Simulation summary

Compound	Symmetry	System	lab value	Method	Remark	Result
Ge5Si3	P3m1	under biaxial strain of +0.5% in the (0001) plane	-	DFT (LDA)	-	average volume per atom 21.4 Å³ per atom
Sn2NP	R-3m	-	-	DFT-PBE	-	average volume per atom 17.9 Å³ per atom
gallium aluminum arsenide GaAl4As5	Cm	-	-	PET-OMAD-S (machine-learned potential)	-	average volume per atom 22.9 Å³ per atom
Ta2Nb2S5Te3	Cm	-	-	PBE+D3(BJ)	doubtful	density of electronic states g(E) within roughly 0.4 eV on either side of the Fermi level 0.726 states/eV per atom
NbMo intermetallic	Cmmm	under biaxial strain of -1.5% in the (100) plane	-	DFT-PBEsol	-	frequency of the lowest Γ-point optical mode (negative values denote imaginary frequencies) 198.8 cm⁻¹
rhenium telluride ReTe2	P-3m1	-	-	DFT (LDA)	-	magnetization M 0.32 μB/atom
ZnNiPCl	I-4m2	3 GPa	-	DFT (LDA)	-	density of electronic states g(E) within roughly 0.2 eV on either side of the Fermi level 0.552 states/eV per atom
vanadium hafnium selenide VHf2Se6	P-3m1	-	-	rev-vdW-DF2	-	average volume per atom 23.2 Å³ per atom
NiFe intermetallic	P2/m	-	Fe0.5Ni0.5 (alloy, Fm-3m): saturation moment per atom 1.65 μB (magnetisation)	WC	-	magnetization M 1.62 μB/atom
MgSiO3	Imm2	initial symmetry: Cm (No. 8)	MgSiO3 (Pbca): electronic permittivity 2.76 (along a, 60 K, polarised infrared reflectance); MgSiO3 (clinoenstatite, P21/c): refractive index 1.66 (at 589 nm)	DFT-PBEsol	-	frequency of the lowest Γ-point optical mode (negative values denote imaginary frequencies) 175.3 cm⁻¹; direction-averaged optical dielectric constant 3.343; mean long-wavelength refractive index 1.828
4H-SiC	P63mc	+1.2% biaxial strain in the (0001) plane	-	EDIP (force field)	-	frequency of the lowest Γ-point optical mode (negative values denote imaginary frequencies) 203.8 cm⁻¹
cadmium mercury fluoride Cd2HgF6	P-3m1	under biaxial strain of -3% in the (0001) plane	-	DFT (r2SCAN)	-	average volume per atom 13.3 Å³ per atom
Zr6AlSiC4	P-6m2	-	-	DFT (r2SCAN)	-	density of electronic states g(E) within roughly 0.4 eV on either side of the Fermi level 0.267 states/eV per atom
hexagonal close-packed Nb	-	-	-	DFT-PBE	-	density of electronic states g(E) within roughly 0.2 eV on either side of the Fermi level 1.410 states/eV per atom; ⟨v_F⟩ 4.701 10⁵ m/s
GeSi2N4	Cc	(010) in-plane biaxial strain of +1%, no out-of-plane cell relaxation	-	rVV10	-	calculated lowest direct band-gap energy E_dir 2.933 eV
barium titanium tin oxide Ba2TiSnO6	Fm-3m	under biaxial strain of +1.6% in the (001) plane	-	PET-OMat-S (machine-learned potential)	-	average volume per atom 14.2 Å³ per atom
Al2AsSb	P3m1	+2% biaxial strain in the (0001) plane	-	PET-OMAD-S (machine-learned potential)	-	frequency of the lowest Γ-point optical mode (negative values denote imaginary frequencies) 60.11 cm⁻¹
NiPbS2	P-3m1	-	-	MACE-MPA-0 (machine-learned potential)	doubtful: it relaxed to a cell whose proportions differ from the given one's by over 8%	compression modulus 67 GPa
indium telluride InTe	P6_3/mmc	-	InTe (I4/mcm): formation enthalpy -71.2 kJ/mol (298.15 K, direct synthesis in a calorimetric bomb)	PET-OMat-S+D3(BJ) (machine-learned potential)	-	ΔE_f -0.29 eV atom⁻¹
Hg6SeSTe4	C222	-	-	DFT-PBE	-	average volume per atom 34.1 Å³ per atom
cadmium mercury telluride Cd4HgTe5	Imm2	-	-	DFT (r2SCAN)	-	average volume per atom 35.3 Å³ per atom
zinc-blende SiGe	-	-	-	PET-OMAD-S (machine-learned potential)	-	G_VRH 46.46 GPa; Young's modulus E in the Hill approximation 116.0 GPa; energy per atom referenced to the R-3m structure 0.92 meV per atom
ZrSi3O8	P3	1.5 GPa	-	HSE06@PBE	-	calculated band-gap energy 6.92 eV
MgZnGa	I-4m2	-	-	PET-MAD-S 1.6 (machine-learned potential)	without LO-TO splitting	highest Γ-point phonon frequency 250 cm⁻¹